formula, space group, case, lab value, functional, remark, result
double perovskite Ba2NiMoO6, "Fm-3m, #225", -, -, r²SCAN+rVV10, -, magnetic moment per atom 0.20 μB/atom
Ca3Pt2Rh2Ge4, "Immm, #71", "point defect Rh_Ge^{0} (3-fold site), 33 atoms per supercell", -, r2SCAN meta-GGA, -, mean outward relaxation of the nearest neighbours around the defect 0.040 Å; maximum host-atom displacement Δr_max 0.100 Å
GaAl4PAs4(010) surface, "Cm, #8", film thickness 4.0 Å, -, r2SCAN meta-GGA, -, ionization energy 5.92 eV
CdZn3Se4, "Amm2, #38", "point defect Te_Se (next to 2 Cd and 2 Zn), on 1 of 16 sublattice sites", "CdZn3Se4 (alloy, F-43m): band gap 2.46 eV (film, 15 K, photoluminescence)", DFT (PBEsol), -, calculated maximum gap around the Fermi energy 0.709 eV; calculated E_LUMO − E_HOMO 0.709 eV
MoPt2Ag(110) surface, "P4/mmm, #123", film thickness 3.9 Å, -, WC, doubtful, average DOS within approximately ±0.2 eV of the Fermi level 1.032 states/eV per atom
MgHg2Se3(100) surface, "Imm2, #44", film thickness 8.6 Å, -, DFT (PBEsol), -, surface energy per unit area 0.28 J/m^2
CuBiHfS4, Imma, "Zr substituting for Hf, 1 in 4", -, DFT (PBEsol), -, calculated maximum gap around the Fermi energy 0.211 eV; calculated E_LUMO − E_HOMO 0.211 eV
Zr5SnGe2, "Fmmm, #69", "point defect Ga_Sn, on 1 of 4 sublattice sites", -, r2SCAN meta-GGA, -, energy of substitution 0.39 eV
Sc2SbSe(11-20) surface, "P-6m2, #187", film thickness 9.8 Å, -, r2SCAN meta-GGA, -, surface energy per unit area 0.96 J/m^2
CSi2Ge, "Pmn2_1, #31", -, -, r2SCAN meta-GGA, -, E_form 0.23 eV atom⁻¹
BaVAsO6, P312, "neutral O vacancy, 27-atom cell", -, PBEsol+SOC, -, net spin magnetic moment per cell 1.997 μ_B; maximum site-projected spin moment 0.768 μ_B; maximum absolute local orbital moment 0.008 μ_B
Ga3Al2N3Sb2, "Cm, #8", -, -, DFT-LDA, -, average DOS within approximately ±0.4 eV of the Fermi level 0.116 states/eV per atom